First-principles data

TM predicts that Bi substituting for Ta in M'-YTaO4 (space group P2/c) (1 in 4) has a computed largest energy gap near the Fermi level of 2.785 eV and a computed occupied-unoccupied gap of 2.785 eV. Experiment gives YTaO4 (P2/c) an optical gap of 5.1 eV (at an unstated temperature, from absorption and luminescence, on a powder). PBEsol predicts that the neutral O_i defect in CuMoO4 (space group Cmcm) (36-atom cell) has a computed largest energy gap near the Fermi level of 1.489 eV and a computed occupied-unoccupied gap of 0.067 eV. r2SCAN predicts that the As_O defect in rock-salt SrO (1 in 16) has a computed largest energy gap near the Fermi level of 2.421 eV and a computed occupied-unoccupied gap of 0.000 eV. In the lab, undoped SrO (rocksalt, Fm-3m) shows a band gap of 6.1 eV (powder, O K-edge XES and XAS). DD-RSH-CAM gives MgPb3Sn2Te6 (space group P-1) a computed largest energy gap near the Fermi level of 0.759 eV and a computed occupied-unoccupied gap of 0.759 eV. HSE06 gives MnBiS2Br (space group C2/m) (remark: not the ground state) a computed largest energy gap near the Fermi level of 2.181 eV, a computed occupied-unoccupied gap of 2.181 eV and a maximum site-projected spin moment of 4.622 μ_B. HSE06 gives a neutral Ba vacancy (site 2 of 2) in BaBiO3 (space group R3) (30-atom cell) (remark: doubtful: the moment doesn't fit the electron count, so bands are partly filled on this k-mesh) a computed largest energy gap near the Fermi level of 1.010 eV, a computed occupied-unoccupied gap of 0.000 eV, a total spin magnetic moment of the cell of 1 μ_B and a maximum site-projected spin moment of 0.123 μ_B. MN12-SX gives Bi2O2Te (space group I4/mmm) a computed largest energy gap near the Fermi level of 0.510 eV and a computed occupied-unoccupied gap of 0.510 eV. DD-r2SCANH predicts that a neutral O vacancy (site 3 of 8) in SrCa3Sn4O12 (space group Pm) (40-atom cell) has a computed largest energy gap near the Fermi level of 2.946 eV and a computed occupied-unoccupied gap of 2.946 eV. r2SCAN predicts that the C_B defect in Li2B2S5 (space group Cmcm) (1 in 8) (remark: doubtful) has a computed largest energy gap near the Fermi level of 1.541 eV. revPBE0 predicts that the Rh_Zn defect (site 2 of 2) in 4H-ZnS (1 in 16) has a computed largest energy gap near the Fermi level of 2.515 eV, a computed occupied-unoccupied gap of 2.515 eV, a total spin magnetic moment of the cell of 3 μ_B and a maximum site-projected spin moment of 1.914 μ_B. Measurements on undoped ZnS (4H, P63mc) find a band gap of 3.85 eV. mTASK gives the neutral V_Ga defect in GaAl3P3Sb (space group P3m1) (32-atom cell) (remark: doubtful: the moment doesn't fit the electron count, so bands are partly filled on this k-mesh) a computed largest energy gap near the Fermi level of 1.291 eV and a computed occupied-unoccupied gap of 0.000 eV. HSE06 gives Cs2Hg3Se4 (space group C2/m) a computed largest energy gap near the Fermi level of 2.076 eV and a computed occupied-unoccupied gap of 2.076 eV. Measurements on Cs2Hg3Se4 (Ibam) find a band gap of 2.6 eV.